Computed values

Ta2Ga3 (P4/m) by GGA-PBE → cell parameter a 6.416 angstrom, lattice parameter c 4.025 angstrom, mass density 11.45 g/cc, mean nearest-neighbor separation 2.676 angstrom, min. internuclear distance 2.648 angstrom
Hf3Se5Te (Cm) by PBE+D3(BJ) → cell parameter a 14.01 angstrom, lattice parameter b 3.740 angstrom, lattice parameter c 8.976 angstrom, mass density 7.778 g/cc, mean nearest-neighbor separation 2.680 angstrom, lattice parameter β (conventional cell) 106.1 °
BP (P6_3/mmc), silicon substitutional on phosphorus, 1-in-18 replacement by rev-vdW-DF2 → cell parameter a 3.221 angstrom, lattice parameter c 7.042 angstrom, mean distance between the dopant and its 3 nearest neighbours 1.922 angstrom, change in cell volume per atom -0.021 %
Ba2FeNbO6 (P4/mmm), Cl substituting for O (next to 1 Fe and 1 Nb), 8.33% Cl by r²SCAN (remark: not the ground state) → cell parameter a 4.028 angstrom, lattice parameter c 9.152 angstrom, mean distance between the dopant and its 2 nearest neighbours 2.623 angstrom, change in cell volume per atom 10.44 %
TiSi (Cmmm) by GGA-PBE → cell parameter a 3.637 angstrom, lattice parameter b 4.218 angstrom, lattice parameter c 3.812 angstrom
PdSeS (P21/c), Br substituting for Se, 1 in 8 by GGA-PBEsol → cell parameter a 5.586 angstrom, lattice parameter b 5.687 angstrom, lattice parameter c 7.440 angstrom, mean distance between the dopant and its 3 nearest neighbours 2.615 angstrom, change in cell volume per atom -1.256 %
SnSi3 (Cm) by GGA-PBEsol → cell parameter a 6.986 angstrom, lattice parameter b 4.033 angstrom, lattice parameter c 7.018 angstrom, mass density 3.614 g/cc, mean nearest-neighbor separation 2.410 angstrom, mean bond length at the Sn site for 4-fold coordination 2.543 angstrom
Mo2CSi (P-6m2) by GGA-PBEsol → cell parameter a 2.953 angstrom, lattice parameter c 6.509 angstrom, mass density 7.839 g/cc, mean nearest-neighbor separation 2.280 angstrom, mean bond length at the Mo site for 3-fold coordination 2.196 angstrom
Ge7Si (R3) by DFT-LDA → cell parameter a 9.661 angstrom, lattice parameter c 5.944 angstrom
H12CrN4Cl2I (C2/m) by GGA-PBEsol → cell parameter a 9.132 angstrom, lattice parameter b 7.988 angstrom, lattice parameter c 7.713 angstrom [experiment: a = 9.877, b = 8.497, c = 6.047 Å (crystal structure refinement, on the paper's own axes)]
Pb5SnSe6 (P2/m) by GGA-PBE → cell parameter a 7.584 angstrom, lattice parameter b 4.378 angstrom, lattice parameter c 10.73 angstrom
MoW2S3Se3 (Cm) by PBE+D3(BJ) → cell parameter a 15.57 angstrom, lattice parameter b 3.218 angstrom, lattice parameter c 7.288 angstrom, mass density 7.865 g/cc, mean nearest-neighbor separation 2.444 angstrom, lattice parameter β (conventional cell) 112.9 °
Al2Cu3Co3 (R-3m) by GGA-PBEsol → cell parameter a 4.036 angstrom, lattice parameter c 19.43 angstrom, mass density 7.660 g/cc, mean nearest-neighbor separation 2.406 angstrom, min. internuclear distance 2.379 angstrom
Al3ScO6 (R3), nitrogen substitutional on oxygen (site 2 of 2), x_N = 8.33% by r²SCAN → cell parameter a 4.921 angstrom, lattice parameter c 13.30 angstrom, mean distance between the dopant and its 4 nearest neighbours 2.003 angstrom, change in cell volume per atom 1.359 %
Sn2CdMgO6 (R3), aluminum substitutional on tin (site 1 of 2), x_Al = 25% by GGA-PBEsol → cell parameter a 5.305 angstrom, lattice parameter c 14.31 angstrom, mean distance between the dopant and its 6 nearest neighbours 1.957 angstrom, change in cell volume per atom -4.166 %
NbNaO3 (R3c) by GGA-PBE → cell parameter a 5.545 angstrom, lattice parameter c 13.90 angstrom [experiment: a = 5.486, c = 13.73 Å (84 K, diffraction)]